crystal	symmetry	system	method	result	expt.
Zr₂WCo₃	R3̄m	-	r2SCAN meta-GGA	D_calc 9.97 g/cm³; cohesive energy 5.72 eV atom⁻¹; Fermi-level density of states 0.72 per eV per atom	-
CsBa₂LaS₄	Cmmm	-	r²SCAN+rVV10	D_calc 4.33 g/cm³; energy above the lowest-energy combination of other phases 15 meV/atom; cohesive energy 5.03 eV atom⁻¹	-
CoBe₄Ga	F4̄3m	-	r2SCAN meta-GGA	G-modulus 152 GPa; elastic modulus 347 GPa	-
KH₃C₂O₆	R3̄	-	HSE06 hybrid DFT	theoretical direct gap Eg^dir 7.19 eV	-
CoAl(BO₃)₂	R3̄	-	DFT (PBE)	bulk modulus K 205 GPa	-
CoHBO₃	Cc	-	r2SCAN meta-GGA	theoretical E_gap 2.07 eV	-
pyrite-type platinum diarsenide	-	-	DFT (PBEsol)	E_f -0.55 eV atom⁻¹	formation enthalpy = -175.7 kJ/mol, or -0.6071 eV/atom (powder, 298 K, torsion effusion decomposition pressures)
NaMgZr2F11	Cm	-	r2SCAN meta-GGA	D_calc 3.48 g/cm³; energy above the lowest-energy combination of other phases -1 meV/atom; cohesive energy 5.48 eV atom⁻¹	-
Cs₂YScO₄	Cmc2₁	-	DFT (PBE)	theoretical direct gap Eg^dir 2.53 eV	-
BaBeSiO4	P63	-	HSE06 hybrid DFT	theoretical direct gap Eg^dir 6.62 eV	-
Li5Cu2Al	R-3m	-	DFT (PBE)	D_calc 2.62 g/cm³; energy above the lowest-energy combination of other phases 18 meV/atom; cohesive energy 2.41 eV atom⁻¹; Fermi-level density of states 0.35 per eV per atom	-
CsPb₂IBr₄	I4/mcm	-	HSE06 hybrid DFT	theoretical direct gap Eg^dir 3.27 eV	-
hafnium dioxide	P4/nmm	-	optB86b-vdW	E_f -3.50 eV atom⁻¹	HfO2 (monoclinic, P21/c): formation enthalpy = -1140 kJ/mol (298 K)
Cd₄CoI₁₀	I4̄	substrate: InSb(001)	r²SCAN+U	lattice mismatch strain with the InSb(001) substrate at the best simple match 8.8 %; strain ε of the best symmetry-retaining coincidence lattice with InSb(001) 8.8 %; lattice mismatch strain with InSb(001) for the best simple match that retains symmetry 8.8 %; minimum matching area on InSb(001) within 2% lattice mismatch 107 Å²	-
KAgS	Pnma	-	r2SCAN meta-GGA	net spin moment 0.00 μ_B/atom	-
Na2SiH6	Fm-3m	-	HSE06 hybrid DFT	theoretical E_gap 2.53 eV	-
YPt₂Ga	P6₃/mmc	-	DFT (PBE)	D_calc 11.97 g/cm³; energy above the lowest-energy combination of other phases -8 meV/atom; cohesive energy 5.52 eV atom⁻¹; Fermi-level density of states 0.51 per eV per atom	-
SrFeRhAs₂	I4̄m2	-	r2SCAN meta-GGA	mean atomic volume 19.9 Å³ per atom	-
RbSrAs	P4/nmm	-	r²SCAN+rVV10	G-modulus 8 GPa; elastic modulus 22 GPa	-
rhombohedral molybdenum(IV) sulfide	-	-	r²SCAN+rVV10	theoretical ΔE (lowest direct gap − fundamental gap, free-standing 1L) 0.06 eV; isolated-layer ionization energy IE (work function if metallic) 6.15 eV; vacuum-level shift from one side of a freestanding layer to the other 0.00 eV; theoretical band gap increase from bulk to freestanding monolayer 0.72 eV; net sheet magnetisation of a free-standing layer 0 μB per nm²	-
Np₂Pu₃Nb₂O₁₂	C2/m	-	r2SCAN meta-GGA	D_calc 9.58 g/cm³; energy above the lowest-energy combination of other phases 16 meV/atom; cohesive energy 6.77 eV atom⁻¹; Fermi-level density of states 0.52 per eV per atom	-
CoOsO₂Cl₄	C2/m	-	r2SCAN meta-GGA	mean atomic volume 25.0 Å³ per atom	-
ZnBeSe₂	I4̄2d	-	HSEsol	theoretical direct gap Eg^dir 3.45 eV; D_calc 4.99 g/cm³; energy above the lowest-energy combination of other phases 11 meV/atom	-
alpha-PbO2-type stannic oxide	-	-	DFT (PBE)	G-modulus 78.3 GPa; elastic modulus 203 GPa	SnO2 (P42/mnm): shear modulus = 101 GPa (single crystal, Voigt-Reuss-Hill average of ultrasonic elastic constants), Young's modulus = 263 GPa (298 K)